Calculated properties

Task: estimate the rVV10 result for a sheet of Zr3S5Te in P31m (2 layers).
Answer: calculated minimum vertical band gap 1.126 eV

Q: What does HSE06 give for a (11-20)-oriented surface of AgGaTe2 (silver gallium ditelluride) in #160 (8.9-Å-thick slab)?
A: The calculated minimum vertical band gap is 1.401 eV.
Experiment gives bulk AgGaTe2 (chalcopyrite, I-42d) a band gap of 1.32 eV (direct).

Q: What does HSE06 give for a (11-20)-oriented surface of In4NP3 in #156 (10.0-Å-thick slab)?
A: The calculated minimum vertical band gap is 1.238 eV.

Task: estimate the PBEsol result for a (11-20)-oriented surface of MgBiO3 in #148 (11.1-Å-thick slab).
Answer: calculated minimum vertical band gap 1.149 eV

Q: What does HSE12 give for a (11-20)-oriented surface of NaF3 in #166 (3.7-Å-thick slab)?
A: The calculated minimum vertical band gap is 5.301 eV.

Q: What does HSE06 give for a (010)-oriented surface of RbVO3 (rubidium metavanadate) in #57 (11.3-Å-thick slab) (remark: doubtful: the run may have ended in a false, metastable or unconverged electronic or spin state)?
A: The calculated minimum vertical band gap is 4.604 eV.
Experimentally, bulk RbVO3 (Pbcm) has a band gap of 3.1 eV (powder, 295 K, diffuse reflectance).

Q: What does PBEsol give for a (11-20)-oriented surface of CaZnSbH in #160 (6.4-Å-thick slab)?
A: The calculated minimum vertical band gap is 1.139 eV.

Q: What does rev-vdW-DF2 give for ordered SnS0.5Se1.5 in #166 (remark: doubtful: the gap is so narrow that the bands may be crossed or inverted)?
A: The calculated minimum vertical band gap is 0.210 eV.

Task: estimate the HSEsol result for the (010) surface of MgCdO2 in Pmmn (6.7 Å film).
Answer: calculated minimum vertical band gap 2.921 eV

Task: estimate the HSE06+D3 result for a free-standing 2D crystal of ordered MoS1.5Te0.5 in #10 (thickness of 2 layers).
Answer: calculated minimum vertical band gap 1.985 eV

Q: What does SG4 give for the (100) surface of Bi2Te2Se in P21/m (12.3 Å film)?
A: The calculated minimum vertical band gap is 0.546 eV.
In the lab, bulk Bi2Te2Se (kawazulite, rhombohedral tetradymite-type, R-3m) shows a band gap of 0.3 eV (single crystal, 295 K, infrared reflectance with Kramers-Kronig analysis).

Q: What does HSE12 give for TlAsS2 in #2?
A: The calculated minimum vertical band gap is 2.135 eV.
Experimentally, TlAsS2 (lorandite, P21/c) has a band gap of 1.8 eV.